Calculated properties

We ran hybrid DFT (HSE06) on the (110) face of Ti5Zn4Al in P4/mmm (7.9-Å-thick slab) (remark: doubtful) and found that its net moment is 0.7 μB per atom. We ran rVV10 on a two-dimensional crystal of VSe2 in R3m (thickness of 3 layers) and found that its net moment is 0.3 μB per atom. We ran r2SCAN+D3(BJ) on CdVO3 in Pnma and found that its net moment is 0.2 μB per atom. In the lab, CdVO3 (Pnma) shows a net moment of 0.2 μB/atom (roughly, at 2 K, by SQUID magnetometry, on a polycrystal). When the (001) face of Mo2IrNiGe2 in P-4m2 (18.9-Å-thick slab) is calculated with BLYP, the net moment is 0.1 μB per atom. We ran HSE12 on the (11-20) face of FeCo5Pd2 in P3m1 (6.4-Å-thick slab) (remark: doubtful: the cells may be in different spin or electronic states, so their differences needn't come from the stated change) and found that its net moment is 1.7 μB per atom. When MoCr3Rh4 in I4/mmm is calculated with DFT (r2SCAN) (remark: not the ground state; doubtful), the net moment is 0.8 μB per atom. When the (110) face of Ag2PdCoF6 in P-1 (12.8-Å-thick slab) is calculated with EV93, the net moment is 0.3 μB per atom. We ran SOGGA11 on CoAgAl5 in Cm and found that its net moment is 0.1 μB per atom. We ran BLYP on CrCoIr2 in P4/mmm (remark: doubtful) and found that its net moment is 0.2 μB per atom. When Hf2CrN3 in Immm is calculated with WC, the net moment is 0.4 μB per atom. When BaMnF6 in R-3m is calculated with SOGGA11, the net moment is 0.4 μB per atom. We ran hybrid DFT (HSE06) on the (10-10) face of Ti2CuAl3 in P63/mmc (4.4-Å-thick slab) and found that its net moment is 0.4 μB per atom. When Co8SiGe3 in Pm is calculated with DFT-PBEsol, the net moment is 0.2 μB per atom. We ran DFT (LDA) on CoNi2Cu in P4/mmm and found that its net moment is 0.6 μB per atom. When Hf8Ru2CoRh in I4/mmm is calculated with DFT (r2SCAN), the net moment is 0.1 μB per atom. We ran r2SCAN+SOC on Y3NpH8 in Pm-3m (remark: not the ground state) and found that its net moment is 0.3 μB per atom. When the (100) face of Ru2Co3 in C2/m (10.9-Å-thick slab) is calculated with DFT (LDA), the net moment is 0.7 μB per atom. When the (10-10) face of D019 TiCo3 in P63/mmc (8.7-Å-thick slab) is calculated with DFT (r2SCAN) (remark: doubtful), the net moment is 0.9 μB per atom. We ran hybrid DFT (HSE06) on Mn2FeAl3 in P4/mmm (remark: doubtful: the cells may be in different spin or electronic states, so their differences needn't come from the stated change) and found that its net moment is 1.2 μB per atom. We ran DFT (r2SCAN) on a (110)-oriented film of Rb2MnCu2Te4 (~8 Å thick, indexed on the ordered crystal's axes) and found that its net moment is 0.3 μB per atom. We ran DFT-PBEsol on the (100) surface of YVO3 in Pnma (5.6 Å film) and found that its net moment is 0.4 μB per atom. When the (111) face of Fe3As in Pm-3m (6.2-Å-thick slab) is calculated with HSEsol, the net moment is 2.2 μB per atom. When PdNiF6 in R-3 is calculated with DFT-PBEsol, the net moment is 0.2 μB per atom. Measurements on it find a saturation moment per atom of 0.177 μB (LiSbF6 type, 4.2 K, magnetization vs 1/H). We ran DFT-PBEsol on SmRuGe in P4/nmm and found that its net moment is 2.0 μB per atom.